[BLYP] A15 V₃Au (Pm3̄n): density of states within about 0.2 eV of the Fermi energy = 1.888 states/eV per atom
[HSE] YTlGeBr₆ (P312): calculated energy gap = 4.1 eV
[GGA-PBEsol] SrAu₂In₅ (C2/m): density of states within about 0.2 eV of the Fermi energy = 0.345 states/eV per atom, polycrystalline shear modulus in the Voigt-Reuss-Hill approximation = 22.26 GPa, aggregate Young's modulus Y (VRH) = 59.37 GPa, Poisson's ratio (Voigt–Reuss–Hill average) = 0.334, polycrystalline longitudinal sound velocity = 3.144 km/s, polycrystalline shear wave velocity = 1.571 km/s
[HSE] PtAl₇ (P2/m): calculated energy gap = 0.0 eV
[PET-MAD-S 1.6 (machine-learned potential)] Cd₂Hg₂SeS₂Te (Pm): ΔEf = -0.5 eV atom⁻¹
[r²SCAN] Sn3Ge8Pb (P3m1), -2.25% biaxial strain in the (11-20) plane, other dimensions held (remark: without LO-TO splitting): ω_max(Γ) = 280 cm⁻¹
[r²SCAN+rVV10] SrSiO3 (Pm-3m): calculated energy gap = 3.8 eV
[GGA-PBEsol] Hf2ZrRh (P4/mmm): density of states within about 0.2 eV of the Fermi energy = 0.901 states/eV per atom, average Fermi velocity = 3.591 10⁵ m/s
[HSE] K2ZnGeCl6 (R3): calculated energy gap = 4.9 eV
[r²SCAN+D3(BJ)] BF2 (P21/c), at 4 GPa: mean atomic volume = 11 Å³ per atom [experiment: BF2 (P21/c) at ambient pressure: volume = 14.07 Å³/atom (diffraction)]
[Stillinger-Weber (force field)] Hg₈S₇Se (P3m1): C44 = 21.13 GPa, Poisson's ratio (Voigt–Reuss–Hill average) = 0.342, polycrystalline longitudinal sound velocity = 3.540 km/s, polycrystalline shear wave velocity = 1.736 km/s, θD^el = 197.3 K
[GGA-PBEsol] Ti₂TaAl₅ (Pmmm): ΔEf = -0.4 eV atom⁻¹